Compound & Space group & Case & Theory & Volume [Å³ per atom] & experimental value \\
\hline
monoclinic Bi1 In1 & P2/m & 3/3 superlattice & DFT-PBEsol & 29.1 & Bi1 In1 (P4/nmm): volume 29.88 Å³/atom (diffraction) \\